First-principles data

According to r2SCAN+D3(BJ), TaSe2H [Cm] has an elastic constant C44 of 12.87 GPa and a Poisson's ratio (Hill average) of 0.236. When Rb2MnF5 (P4/mmm) is measured, the ordered moment is 3.3 μB (for Mn, neutron powder diffraction). According to DFT-HSE06, Rb₂MnF₅ [P4/mmm] (remark: not the ground state) has an elastic constant C44 of 8.60 GPa, a largest spin moment on one atom of 3.769 μB, a Poisson's ratio (Hill average) of 0.284, a longitudinal speed of sound in a polycrystal of 3.308 km/s, a transverse speed of sound in a polycrystal of 1.817 km/s and an elastic Debye temperature of 223.8 K.